Simulation summary

| crystal | symmetry | system | expt. | theory | remark | result |
|---|---|---|---|---|---|---|
| tetragonal KCo2Sn2 | No. 139 | spin polarisation off | - | r2SCAN | - | E_form 0.24 eV/atom |
| LiGeSbO4 | P1 | - | - | r²SCAN+U | - | cell volume per atom 14.3 Å³/atom |
| orthorhombic BaGeOS2 | No. 40 | - | - | HSE06 | - | theoretical minimum direct band gap 4.29 eV |
| NaCu4TeSe3 | P-6m2 | - | - | r2SCAN | - | E_form -0.31 eV/atom |
| tetragonal K2ZnNiF6 | No. 123 | - | - | r²SCAN+U | - | site magnetic moment (max.) 1.74 Bohr magnetons; spontaneous magnetization 0.00 T; energy gain of the FM state over the most stable alternative spin configuration -27 meV per magnetic atom |
| hexagonal HfNi3Rh3B3 | No. 186 | - | - | r2SCAN | - | density ρ 10.40 g/cm3; cohesive energy (E_coh) 6.01 eV/atom; DOS at EF 0.535 per eV per atom |
| hexagonal TiCoGa | No. 189 | - | - | PBE | - | cell volume per atom 13.6 Å³/atom |
| hexagonal TlNiCl3 | No. 194 | - | - | r²SCAN+U+rVV10 | - | site magnetic moment (max.) 1.66 Bohr magnetons; spontaneous magnetization 0.00 T; energy gain of the FM state over the most stable alternative spin configuration -9 meV per magnetic atom |
| monoclinic Pb2LuSbO6 | No. 14 | - | - | r²SCANh | - | theoretical minimum direct band gap 3.91 eV; theoretical band-gap energy (incl. SOC) 3.52 eV; density ρ 9.60 g/cm3; ΔE vs. competing phases 30 meV/atom |
| RbCoF5 | P4/m | - | - | r²SCAN+U | - | E_form -2.19 eV/atom |
| hafnon (HfSiO4) | - | - | density = 6.97 g/cm³ (hafnon, calculated from X-ray cell, synthetic) | r²SCAN0 | - | theoretical minimum direct band gap 8.88 eV; density ρ 7.04 g/cm3; ΔE vs. competing phases -44 meV/atom |
| tetragonal NiOs2Ir2 | No. 139 | - | - | r2SCAN | - | E_form 0.06 eV/atom |
| orthorhombic NaTcO3 | No. 62 | - | - | r2SCAN | - | density ρ 5.12 g/cm3; DOS at EF 0.43 per eV per atom |
| hexagonal ScAuSi | No. 187 | - | - | r2SCAN | - | density ρ 8.46 g/cm3; ΔE vs. competing phases -58 meV/atom; cohesive energy (E_coh) 4.84 eV/atom; DOS at EF 0.12 per eV per atom |
| anti-Ruddlesden–Popper Ca4As2O | I4/mmm | - | - | the RPA on formation and cohesion (on PBEsol's orbitals) | from grey As | ACFDT-RPA formation energy -1.86 eV/atom |
| monoclinic Ru2SiP | No. 4 | spin polarisation off | - | r2SCAN | - | theoretical band-gap energy 0.00 eV |
| orthorhombic CoCl2 | No. 74 | - | CoCl2 (R-3m): optical gap = 3.35 eV (single crystal, charge-transfer absorption edge) | HSE06 | - | theoretical band-gap energy 3.85 eV |
| tetragonal Tl2PbGeSe4 | No. 121 | - | - | r²SCANh | - | magnetization M 0.00 μB/atom |
| orthorhombic TiTa2Co2Si3 | No. 63 | - | - | PBE | - | magnetization M 0.00 μB/atom |
| monoclinic CeCI | No. 12 | - | - | r²SCAN+rVV10 | - | density ρ 5.82 g/cm3; ΔE vs. competing phases 4 meV/atom; cohesive energy (E_coh) 5.54 eV/atom |
| orthorhombic FeCrS3 | No. 62 | - | - | r2SCAN | - | magnetization M 0.00 μB/atom |
| trigonal Li2SrMgP2 | No. 156 | - | - | r2SCAN | - | E_form -1.03 eV/atom |
| rhombohedral BiCuTeBr2 | No. 160 | - | - | an optimally tuned hybrid (PBE-based) | - | tuned fraction of short-range exact exchange 30.5 %; spread of the WF selected for tuning 0.53 Å² |
| rhombohedral Li4O(O2) | No. 166 | - | - | r2SCAN | - | density ρ 2.10 g/cm3; ΔE vs. competing phases 67 meV/atom; cohesive energy (E_coh) 3.77 eV/atom |
| tetragonal Ca2MnNiSi2 | No. 129 | - | - | r2SCAN | - | site magnetic moment (max.) 3.70 Bohr magnetons; spontaneous magnetization 0.00 T; absolute spin polarisation at the Fermi level 0.0 %; energy gain of the FM state over the most stable alternative spin configuration -289 meV per magnetic atom |
| beta-FeB | No. 62 | - | - | r2SCAN | - | absolute spin polarisation at the Fermi level 46 % |
| tetragonal Cs2AgSnAs2Cl | No. 119 | - | - | r2SCAN | - | magnetization M 0.00 μB/atom |
| monoclinic OH2Cl | No. 8 | - | - | r²SCAN+D4 | - | cell volume per atom 17.2 Å³/atom |
| tetragonal TlPbF3 | No. 129 | - | - | r²SCAN+rVV10 | - | E_form -2.29 eV/atom |
| hexagonal RbNa(NO3)2 | No. 187 | - | - | r2SCAN | - | density ρ 2.51 g/cm3; ΔE vs. competing phases 21 meV/atom |
| rhombohedral Ca2BC2N2(CN) | No. 160 | - | - | r²SCAN+rVV10 | - | density ρ 1.90 g/cm3; ΔE vs. competing phases 631 meV/atom; cohesive energy (E_coh) 5.66 eV/atom |
| hexagonal RbMnF3 | No. 194 | - | - | r²SCAN+U | - | E_form -3.02 eV/atom |